Calculations on Ni3 Sc2 Sn2 (Cm, monoclinic) with DFT-PBEsol yield a mean atomic volume of 16 Å³/atom.

Calculations on Fe4Si3Ge5 (C2) with PET-OMat-S (machine-learned potential) yield a mean atomic volume of 16 Å³/atom.

With DFT-PBEsol, we obtain for Co3 Ni1 Pt1 (Cm, monoclinic) a mean atomic volume of 12 Å³/atom.

Calculations on ScNbPd6 (P4/mmm) with SevenNet-0 (machine-learned potential) yield a mean atomic volume of 16 Å³/atom.

With DFT-r2SCAN, we obtain for ordered Zr₂.₅Ti₁.₅CoAg₃ (I4mm, tetragonal) a mean atomic volume of 18 Å³/atom.

Calculations on Co1 In1 Ti2 (C2/m, monoclinic) with r2SCAN+rVV10 yield a mean atomic volume of 17 Å³/atom.

With MEAM (force field), we obtain for Ni1 Pt4 (I4/m, tetragonal) a mean atomic volume of 14 Å³/atom.

Calculations on Au1 Pd1 Si2 Sr1 (I-4m2, tetragonal) with DFT-PBEsol yield a mean atomic volume of 19 Å³/atom.

With DFT-PBEsol, we obtain for Cu3AgV4O12 (Im-3) a mean atomic volume of 9 Å³/atom. Measurements on it find a volume of 9.64 Å³/atom (300 K, diffraction).

With rev-vdW-DF2, we obtain for Pb2CdO2Cl2 (C2/m) a mean atomic volume of 22 Å³/atom.

Calculations on Ga2 O1 Sc6 (Fm-3m, cubic) with SevenNet-0 (machine-learned potential) yield a mean atomic volume of 18 Å³/atom.

Calculations on AgGaS₂ (silver gallium sulfide) (Pmn2₁, orthorhombic) with DFT-HSE06 yield a mean atomic volume of 22 Å³/atom. In experiments on AgGaS2 (I-42d), the volume is 21.30 Å³/atom (diffraction).

Calculations on Ba1 Fe2 O8 P2 (R-3, rhombohedral) with CHGNet 0.3.0 (machine-learned potential) yield a mean atomic volume of 13 Å³/atom.

Calculations on Cs3RbCd4O2Se4 (P1) with DFT-r2SCAN yield a mean atomic volume of 29 Å³/atom.

With DFT-r2SCAN, we obtain for Ca3 Ir2 Zn3 (Cmcm, orthorhombic) a mean atomic volume of 21 Å³/atom.

With DFT-PBEsol, we obtain for Al1 Mn2 Ta1 (Fm-3m, cubic) a mean atomic volume of 13 Å³/atom.

With DFT-HSE06, we obtain for Al2 Hg1 O6 Sn1 (R-3, rhombohedral) a mean atomic volume of 13 Å³/atom.

With DFT-PBEsol, we obtain for baryte (barium sulfate) a mean atomic volume of 14 Å³/atom. Experiment gives it a volume of 14.44 Å³/atom (diffraction).

Calculations on Br4 Cs2 I2 Sn1 (I4/mmm, tetragonal) with PET-OMAD-S (machine-learned potential) yield a mean atomic volume of 38 Å³/atom.

Calculations on Cu2 Lu2 O5 (C2/m, monoclinic) with DFT-r2SCAN yield a mean atomic volume of 12 Å³/atom. Measurements on Cu2 Lu2 O5 (Pna21) find a volume of 12.50 Å³/atom (diffraction).

Calculations on ordered FrBr₀.₄I₀.₆ (C2/m, monoclinic) with PET-MAD-S 1.6+D3(BJ) (machine-learned potential) (remark: doubtful: it relaxed to a cell whose proportions differ from the given one's by over 8%) yield a mean atomic volume of 55 Å³/atom.

With DFT-PBEsol, we obtain for Fe1 Ge1 Mn2 N1 (I4/mcm, tetragonal) a mean atomic volume of 10 Å³/atom.

With DFT-r2SCAN, we obtain for Au6 Ba2 Mg1 Si1 (R-3m, rhombohedral) a mean atomic volume of 24 Å³/atom.

Calculations on Au4 Pd1 U1 (F-43m, cubic) with SevenNet-0 (machine-learned potential) yield a mean atomic volume of 20 Å³/atom.

With DFT-PBEsol, we obtain for FeGe2 (P42/mnm) a mean atomic volume of 16 Å³/atom.

Calculations on Hf1 Ir1 Mo1 Zr1 (F-43m, cubic) with PET-MAD-S 1.6 (machine-learned potential) yield a mean atomic volume of 18 Å³/atom.

Calculations on Ag1 Al1 Ga5 Sr1 (P4mm, tetragonal) with DFT-r2SCAN yield a mean atomic volume of 20 Å³/atom.

Calculations on ordered Al₀.₂₅In₀.₁₂₅Ga₀.₆₂₅As₀.₈₇₅Sb₀.₁₂₅ (Pm, monoclinic) with DFT-r2SCAN yield a mean atomic volume of 24 Å³/atom.

With DFT-PBEsol, we obtain for Mn5 Ni1 (P-62m, hexagonal) a mean atomic volume of 10 Å³/atom.

With r2SCAN+D3(BJ), we obtain for Bi1 Sb5 Se6 Te3 (Cm, monoclinic) a mean atomic volume of 29 Å³/atom.

Calculations on Ba2 Ga1 Pd1 Rh1 (P4/nmm, tetragonal) with DFT-r2SCAN yield a mean atomic volume of 30 Å³/atom.

With DFT-r2SCAN, we obtain for Zr4Zn2O (P-1) a mean atomic volume of 18 Å³/atom.